DFT results

- CuCo$_2$FeS$_4$ [C2]: r2SCAN meta-GGA average volume per atom 17.9 Å^3/atom
- Ba2HfS4 [I4/mmm]: r2SCAN+rVV10 average volume per atom 27.3 Å^3/atom
- Rb$_2$BaAs$_2$ [P6$_3$/mmc]: HSE06 hybrid DFT average volume per atom 41.5 Å^3/atom
- AgCuFe$_2$Te$_4$ [Pm]: r2SCAN meta-GGA average volume per atom 27.8 Å^3/atom
- CsFeCr$_2$O$_8$ [P$\bar{3}$]: r2SCAN+U average volume per atom 16.7 Å^3/atom
- CuFeCl$_4$ [I$\bar{4}$]: r2SCAN+U average volume per atom 25.3 Å^3/atom
- Mn3Co6Ge2As [I4/mmm]: r2SCAN meta-GGA average volume per atom 11.6 Å^3/atom
- Cs$_3$FeO(AsO$_4$) [Ima2]: r2SCAN+U average volume per atom 23.3 Å^3/atom
- Sr$_4$MnO$_5$ [Pmn2$_1$]: r2SCAN+U average volume per atom 16.3 Å^3/atom
- PaAl2 [P63/mmc]: r2SCAN meta-GGA average volume per atom 19.5 Å^3/atom
- ScVOs$_2$B$_2$ [P$\bar{6}$2m]: r2SCAN meta-GGA average volume per atom 11.6 Å^3/atom
- Na$_2$Mn$_3$O$_7$ [P$\bar{1}$]: r2SCAN+rVV10 average volume per atom 11.1 Å^3/atom; vs experiment: volume = 11.43 Å³/atom (diffraction)